With PBE+U, we obtain for Tl$_2$NiVO$_4$ (space group Imma) a highest spin magnetic moment among all atomic sites of 1.750 Bohr magnetons.

With PBE, we obtain for ordered Hf$_{0.75}$Zr$_{0.25}$O$_2$ (space group P1) (remark: doubtful: it includes the strain energy of another functional's geometry) a formation energy from the elements of -3.45 eV/atom.

Calculations on WHfO$_4$ (space group Cmmm) (-1.2% (001) biaxial strain) with MACE-MPA-0 (machine-learned potential) (remark: doubtful: it relaxed to a cell whose proportions differ from the given one's by over 8%) yield a V/N of 12.5 Å3/atom.

In experiments on MgTiO3 (R-3), the volume is 10.25 Å³/atom (diffraction). With PBEsol, we obtain for MgTiO$_3$ (space group R$\bar{3}$c) a V/N of 10.2 Å3/atom.

With PBEsol, we obtain for ordered Na$_{0.75}$Li$_{0.25}$Br (space group P$\bar{4}$3m) (remark: without LO-TO splitting) a highest-frequency Γ mode without LO–TO splitting of 291 cm⁻¹.

Calculations on LiZnF3 (space group Cmcm) (at 8 GPa) with PBE yield an a-axis lattice constant of 2.863 Å, a lattice parameter b of 9.313 Å, a lattice constant c of 7.280 Å, a density ρ of 4.425 g/cm³, a mean nearest-neighbour distance of 1.998 Å and a shortest center-to-vertex distance in the F coordination polyhedron of 1.965 Å.

Calculations on ordered Mg$_{0.5}$Zn$_{0.5}$SnO$_3$ (space group R3) with PBEsol yield a V/N of 11.3 Å3/atom.

With PBEsol, we obtain for YCuTe$_2$ (space group P3m1) (-1.2% (10$\bar{1}$0) biaxial strain) (remark: without LO-TO splitting) a highest-frequency Γ mode without LO–TO splitting of 187 cm⁻¹.

In the lab, unstrained MnO2 (rutile, P42/mnm) shows an ordered moment of 2.34 μB (for Mn, neutron scattering). Calculations on rutile MnO$_2$ ((001) plane strained biaxially by +2.4%, remaining dimensions unchanged) with PBEsol (remark: doubtful: differences from other cells or methods may come from unequal k-meshes, smearings or other settings) yield a highest spin magnetic moment among all atomic sites of 2.190 Bohr magnetons.

With PBEsol, we obtain for LiNbP$_3$O$_{10}$H (space group C2) a calculated bandgap energy of 0.00 eV.

In experiments on MnB2 (P6/mmm), the saturation moment per atom is 0.19 μB (per Mn atom, corrected for Mn3B4 impurity). Calculations on MnB$_2$ (space group P6/mmm) with PW91 (remark: not the ground state) yield a magnetic moment of 0.60 μ_B/atom.

With HSEsol, we obtain for MgHgH$_3$F (space group Amm2) (pressure: 2 GPa) a calculated E$_g$^dir of 1.579 eV.

With SevenNet-0 (machine-learned potential), we obtain for HfSiO$_4$ (space group Ima2) (uniaxial strain ∥ [100]: +0.5%) an E$_{strain}$ of 0.136 meV per atom and a uniaxial stress σ (positive in tension) of 0.343 GPa.

Measurements on Co0.5Pd0.5 (alloy, Fm-3m) find an ordered moment of 1.97 μB (for Co, magnetic diffuse neutron scattering). Calculations on CoPd (space group P$\bar{6}$m2) with PW91 yield an electronic DOS in a window of about ±0.2 eV centered on the Fermi energy of 1.059 states/eV per atom, a mean Fermi speed of 3.263 10⁵ m/s, a spin polarisation in the vicinity of the Fermi level of -74.48 % and a highest spin magnetic moment among all atomic sites of 1.962 Bohr magnetons.

With PBEsol, we obtain for YAlO$_3$ (space group R$\bar{3}$c) a m$_e$* of 1.02 m_e.

With r2SCAN+rVV10, we obtain for MgLu$_2$Al (space group Fm$\bar{3}$m) a V/N of 22.8 Å3/atom.

As measured, Se (P21/c) at ambient pressure has a volume of 28.47 Å³/atom (173 K, diffraction). Calculations on Se (space group Pm$\bar{3}$m) (pressure: 1 GPa) with MACE-MPA-0 (machine-learned potential) yield a V/N of 23.1 Å3/atom.

With PBE, we obtain for WTa (space group Cmmm) a V/N of 17.0 Å3/atom.

Calculations on MgGeO$_3$ (space group R32) (+1.2% (0001) biaxial strain) with PBEsol yield an E$_{strain}$ of 3.091 meV per atom and a ⟨σ$_∥$⟩ (tension positive) of 4.565 GPa.

With LDA (VWN), we obtain for RuCoNi2 (space group F-43m) (on the lattice of MnCoNi2) an electronic DOS in a window of about ±0.2 eV centered on the Fermi energy of 2.049 states/eV per atom, a mean Fermi speed of 1.362 10⁵ m/s, a spin polarisation in the vicinity of the Fermi level of 1.46 % and a highest spin magnetic moment among all atomic sites of 1.258 Bohr magnetons.

With r2SCAN, we obtain for SnPbO2 (space group Cmc21) a m$_e$* of 0.29 m_e.

Calculations on KSn2Br5 (space group I4/mcm) with HSE06@PBE yield a calculated bandgap energy of 3.09 eV.

When InSbNi2O6 (R3) is measured, the ordered moment is 1.89 μB (trigonal corundum-related Ni3TeO6 type, for Ni, 1.7 K, neutron powder diffraction). Calculations on InSbNi$_2$O$_6$ (space group R3) with r2SCAN yield a highest spin magnetic moment among all atomic sites of 1.650 Bohr magnetons.

Calculations on ordered Sn$_{0.5}$Ge$_{0.25}$Si$_{0.25}$ (space group P$\bar{4}$m2) with PBE+D3 (remark: doubtful) yield an elastic stiffness c44 of 37.23 GPa, a Poisson's ratio (Voigt–Reuss–Hill average) of 0.261, an estimated Vickers hardness (empirical correlation) of 4.469 GPa, an aggregate compressional wave velocity V$_P$ of 4.313 km s⁻¹, a polycrystalline shear wave velocity of 2.451 km s⁻¹ and a θ$_D$ from the mean sound velocity of 265.6 K.